DFT results

δ′-niobium mononitride [P6$_{3}$/mmc, #194] (1.5 GPa) was studied in HSE06, where its density of states within about 0.2 eV of the Fermi level equals 0.190 states/eV per atom and its mean Fermi velocity equals 5.675 10⁵ m/s. Within r2SCAN+SOC, hexagonal strontium nickelate [P6$_{3}$/mmc, #194] is found to have a volume of 11.9 Å³/atom. Within HSE06+D3, Ti4SnS10 [C2/m] is found to have a theoretical band gap of 0.94 eV. silver aluminum diselenide [I4/mcm, #140] was studied in HSE06 (remark: doubtful), where its theoretical smallest direct gap equals 1.545 eV. Experiment gives AgAlSe2 (I-42d) a band gap of 2.5 eV. intermetallic VPt$_{3}$ [Pm-3m, #221] was studied in PBEsol+DMFT, where its largest lasting moment of a d shell in the paramagnet equals 1.358 μB, its largest instantaneous moment of a d shell equals 2.221 μB and its mass enhancement of the quasiparticles equals 2.088. Within PBEsol, intermetallic FePd$_{2}$Zn [I4/mmm, #139] (+−+− spin arrangement) is found to have a net magnetic moment of 0.00 μB/atom. mercury tin zinc telluride (HgSnZn$_{2}$Te$_{4}$) [C2/m, #12] was studied in PET-OMAD-S (machine-learned potential), where its formation energy equals -0.18 eV/atom. indium(II) selenide [C2/m, #12] (uniaxially strained by -2% along [100]) was studied in HSE06+D3, where its theoretical band gap equals 1.79 eV. Experiment gives unstrained InSe (R3m) a band gap of 1.35 eV (at an unstated temperature, from exciton peaks in transmission). rhombohedral Lu6MoO12 [R-3] (-1% uniaxial strain along [0001]) was studied in HSE06, where its theoretical smallest direct gap equals 3.456 eV. Within PBEsol, ordered Mg$_{2}$Sn$_{0.5}$Si$_{0.5}$O$_{4}$ [P3m1, #156] is found to have a volume of 11.3 Å³/atom. CuZn7 [R-3m] was studied in PBEsol, where its density of states within about 0.2 eV of the Fermi level equals 0.303 states/eV per atom. intermetallic WCo$_{7}$ [Fm-3m, #225] was studied in r2SCAN, where its volume equals 11.1 Å³/atom.